ThOSe (space group P4/nmm), r2SCAN-optimized structure / G0W0 from r2SCAN / computed smallest direct gap 1.97 eV; vs experimental value: band gap 1.65 eV (single crystal, single-crystal optical absorption)
zircon-type NdVO₄, r2SCAN-optimized structure / G0W0 from PBE (remark: 4f levels left out) / computed smallest direct gap 4.94 eV; vs experimental value: band gap 3.72 eV (optical absorption)